| Formula | Space group | Case | measured | Theory | Result |
|---|---|---|---|---|---|
| BaSr2Ti3O9 | P-3m1 | -1% biaxial strain in the (11-20) plane | - | GGA-PBEsol | lattice constant a 5.510 Å; lattice constant c 6.715 Å; density 5.599 g/cm³; mean distance to the nearest neighbour 2.102 Å; shortest distance from Sr to its first shell of neighbours 2.704 Å; longest distance from Sr to its first shell of neighbours 2.789 Å |
| V$_2$CrCo$_3$Ga$_2$ | Pn$\bar{3}$m, no. 224 | - | - | GGA-PBE | lattice constant a 5.783 Å |
| Cs2ZrF4Br2 | P4/mmm | +2% uniaxial strain along [001] | - | GGA-PBE | lattice constant a 4.516 Å; lattice constant c 12.58 Å; density 3.837 g/cm³; mean distance to the nearest neighbour 2.630 Å; shortest distance from Zr to its first shell of neighbours 1.983 Å; longest distance from Zr to its first shell of neighbours 1.983 Å |
| Hf$_2$ZrNbO$_8$ | P$\bar{4}$m2, no. 115 | at 1.5 GPa | - | GGA-PBE | lattice constant a 3.584 Å; lattice constant c 10.35 Å; density 8.352 g/cm³; mean distance to the nearest neighbour 2.061 Å; mean distance from the Nb site to its 4 nearest neighbours 2.045 Å |
| W$_3$Ag | P2/m, no. 10 | - | - | GGA-PBE | lattice constant a 5.354 Å; lattice constant b 4.501 Å; lattice constant c 5.606 Å; density 16.64 g/cm³; mean distance to the nearest neighbour 2.681 Å; β of the conventional cell 103.1 ° |
| Pr$_3$Fe$_8$B$_6$ | Fmmm, no. 69 | - | - | GGA-PBE | lattice constant a 5.135 Å; lattice constant b 9.475 Å; lattice constant c 16.84 Å |
| Hf$_2$CrN$_3$ | P$\bar{3}$m1, no. 164 | - | - | GGA-PBE | lattice constant a 3.164 Å; density 11.61 g/cm³; mean distance to the nearest neighbour 2.187 Å; longest distance from Hf to its first shell of neighbours 2.264 Å |
| titanium(IV) oxide-II | Pbcn, no. 60 | ε$_{biax}$ = -0.5% in the (010) plane | TiO2 (Pbcn): a = 4.531, b = 5.501, c = 4.906 Å (powder, on the paper's own axes); unstrained TiO2 (srilankite, Pbcn): density = 4.37 g/cm³ | GGA-PBEsol | lattice constant a 4.518 Å; lattice constant b 5.527 Å; lattice constant c 4.861 Å; density 4.370 g/cm³; mean distance to the nearest neighbour 1.868 Å; shortest distance from Ti to its first shell of neighbours 1.868 Å |
| HfZr$_2$N$_3$ | Cmcm, no. 63 | - | - | GGA-PBEsol | lattice constant a 4.534 Å; lattice constant b 13.60 Å; lattice constant c 4.535 Å; density 9.572 g/cm³; mean distance to the nearest neighbour 2.248 Å; shortest distance from N to its first shell of neighbours 2.223 Å |
| OICl | R$\bar{3}$, no. 148 | - | - | GGA-PBEsol | lattice constant a 15.59 Å; lattice constant c 6.513 Å; density 3.891 g/cm³; mean distance to the nearest neighbour 2.111 Å |
| Ta$_2$NiP$_2$ | P6$_3$/mmc, no. 194 | - | - | GGA-PBE | lattice constant a 3.640 Å; lattice constant c 12.69 Å |
| AlB$_3$N$_4$ | Pmm2, no. 25 | - | - | PBE+D3(BJ) | lattice constant a 2.639 Å; lattice constant b 6.392 Å; lattice constant c 4.707 Å; density 2.414 g/cm³; mean distance to the nearest neighbour 1.499 Å |
| TiTaRuCo | P4mm, no. 99 | - | - | GGA-PBE | lattice constant a 3.080 Å; lattice constant c 6.178 Å; density 11.02 g/cm³; mean distance to the nearest neighbour 2.645 Å |
| Pb$_4$Nb$_2$O$_9$ | P$\bar{3}$m1, no. 164 | at 2 GPa | - | r²SCAN | lattice constant a 5.791 Å; lattice constant c 8.053 Å; density 8.226 g/cm³; mean distance to the nearest neighbour 2.111 Å; shortest distance from Nb to its first shell of neighbours 1.851 Å; longest distance from Nb to its first shell of neighbours 1.851 Å |
| Zn5SSe3Te | Imm2 | - | - | GGA-PBE | lattice constant a 4.084 Å; lattice constant b 4.085 Å; lattice constant c 28.72 Å; density 5.013 g/cm³; mean distance to the nearest neighbour 2.477 Å; shortest distance from Se to its first shell of neighbours 2.486 Å |
| CoC2N2S2 | - | sheet | - | DFT-LDA | lattice constant a 3.442 Å; lattice constant b 10.11 Å; mean distance to the nearest neighbour 1.397 Å; height between the outermost atoms 2.836 Å; shortest distance from N to its first shell of neighbours 1.174 Å; longest distance from N to its first shell of neighbours 1.174 Å |
| monoclinic KO$_3$Cl | - | - | a = 4.657, b = 5.591, c = 7.099 Å (single crystal, single-crystal X-ray diffraction, on the paper's own axes), density = 2.32 g/cm³ (monoclinic) | GGA-PBEsol | lattice constant a 4.626 Å; lattice constant b 5.597 Å; lattice constant c 7.049 Å; density 2.359 g/cm³; mean distance to the nearest neighbour 1.757 Å; β of the conventional cell 109.0 ° |
| SnGe$_2$Te$_3$ | P$\bar{3}$m1, no. 164 | - | - | GGA-PBEsol | lattice constant a 4.260 Å; lattice constant c 10.47 Å; density 6.528 g/cm³; mean distance to the nearest neighbour 2.991 Å; shortest distance from Ge to its first shell of neighbours 2.964 Å; longest distance from Ge to its first shell of neighbours 2.968 Å |
| Tb$_3$Ni$_3$As$_4$ | I$\bar{4}$3d, no. 220 | - | - | GGA-PBE | lattice constant a 9.056 Å |
| ordered InAs$_{0.5}$Sb$_{0.5}$ | R3m, no. 160 | - | - | GGA-PBEsol | lattice constant a 4.464 Å; lattice constant c 43.67 Å; density 5.636 g/cm³; mean distance to the nearest neighbour 2.698 Å |
| Be$_2$Ta | Fd$\bar{3}$m, no. 227 | - | a = 6.507 Å (C15), density = 8.95 g/cm³ | r²SCAN | lattice constant a 6.508 Å; density 9.589 g/cm³; mean distance to the nearest neighbour 2.433 Å; shortest distance from Be to its first shell of neighbours 2.301 Å; longest distance from Be to its first shell of neighbours 2.301 Å |
| AlB$_7$N$_8$ | Cmm2, no. 35 | uniaxial [100] strain of -0.5% | - | PBE+D3(BJ) | lattice constant a 5.161 Å; lattice constant b 12.94 Å; lattice constant c 4.486 Å; density 2.380 g/cm³; mean distance to the nearest neighbour 1.469 Å; shortest distance from Al to its first shell of neighbours 1.685 Å |
| Au$_4$InAg | R3, no. 146 | ε$_{biax}$ = +2% in the (0001) plane | - | GGA-PBEsol | lattice constant a 5.145 Å; lattice constant c 14.08 Å; density 15.60 g/cm³; mean distance to the nearest neighbour 2.898 Å; shortest distance from In to its first shell of neighbours 2.901 Å; longest distance from In to its first shell of neighbours 2.970 Å |
| rhenium ditelluride | Pa$\bar{3}$, no. 205 | - | ReTe2 (orthorhombic, Pbca): density = 9.712 g/cm³ (calculated from lattice constants) | GGA-PBE | lattice constant a 6.565 Å; density 10.36 g/cm³; mean distance to the nearest neighbour 2.708 Å; shortest distance from Te to its first shell of neighbours 2.708 Å; longest distance from Te to its first shell of neighbours 3.014 Å |
| Gd2Ge2O7 | Fd-3m | - | a = 9.995 Å (pyrochlore, high-pressure form) | PBE+U | lattice constant a 10.13 Å |
| cesium manganese triiodide | P6$_3$/mmc, no. 194 | ε$_{biax}$ = +2% in the (0001) plane | unstrained CsMnI3 (P63/mmc): a = 8.19, c = 6.958 Å (diffraction) | r²SCAN | lattice constant a 8.451 Å; lattice constant c 6.909 Å; density 4.418 g/cm³; mean distance to the nearest neighbour 3.178 Å; shortest distance from Mn to its first shell of neighbours 2.916 Å; longest distance from Mn to its first shell of neighbours 2.916 Å |
| Nb2WMoO8 | C2/m | +0.8% biaxial strain in the (100) plane | - | GGA-PBE | lattice constant a 9.842 Å; lattice constant b 5.692 Å; lattice constant c 5.012 Å; density 7.020 g/cm³; mean distance to the nearest neighbour 2.010 Å; shortest distance from Mo to its first shell of neighbours 2.006 Å |
| TaNb2VN4 | R3m | - | - | GGA-PBE | lattice constant a 3.084 Å; lattice constant c 30.07 Å; density 9.525 g/cm³; mean distance to the nearest neighbour 2.160 Å |
| H3OBr | - | sheet | - | GGA-PBE | lattice constant a 4.949 Å; lattice constant b 5.956 Å; mean distance from the Br site to its 3 nearest neighbours 2.058 Å |
| caesium peroxide | Immm, no. 71 | at 1 GPa | CsO (Immm) at ambient pressure: density = 4.74 g/cm³ (powder, X-ray density); CsO (Immm): a = 4.322, b = 6.43, c = 7.517 Å (diffraction, on the paper's own axes) | GGA-PBE | lattice constant a 4.335 Å; lattice constant b 6.460 Å; lattice constant c 7.551 Å; density 4.677 g/cm³; mean distance to the nearest neighbour 2.235 Å; shortest distance from Cs to another atom 2.956 Å |
| HfSeS | P$\bar{3}$m1, no. 164 | - | - | PBE+D3(BJ) | lattice constant a 3.663 Å; lattice constant c 23.71 Å; density 6.981 g/cm³; mean distance to the nearest neighbour 2.605 Å; shortest distance from Se to its first shell of neighbours 2.657 Å; longest distance from Se to its first shell of neighbours 2.658 Å |
| LiBi$_2$NbO$_6$ | Pm, no. 6 | - | - | GGA-PBEsol | lattice constant a 5.387 Å; lattice constant b 3.739 Å; lattice constant c 8.043 Å; density 6.348 g/cm³; mean distance to the nearest neighbour 2.017 Å; β of the conventional cell 97.64 ° |